Within MACE-MPA-0 (machine-learned potential), K3TaNb2O9 (Cmmm) (remark: without LO-TO splitting) is found to have a top zone-centre optical mode of 825 cm-1. Within PBE, tetragonal SnWO5 (No. 107) (P = 9 GPa) is found to have a calculated energy gap of 2.1 eV. cubic Rb2AgInBr6 (No. 225) (+2.4% equibiaxial strain in (001), other strain components zero) was studied in PBE+D4, where its calculated Eg^dir equals 0.302 eV. In experiments on SnS (Fm-3m) at ambient pressure, a = 5.8 Å (diffraction). In experiments on SnS (Pnma) at ambient pressure, the density is 5.08 g/cm³ (288 to 298 K). NaCl-type tin monosulfide (P = 2 GPa) was studied in PBEsol, where its a equals 5.685 Å, its ρ_calc equals 5.449 g/cm3, its mean nearest-neighbor separation equals 2.843 Å and its avg. NN distance at the Sn site (6 neighbors) equals 2.843 Å.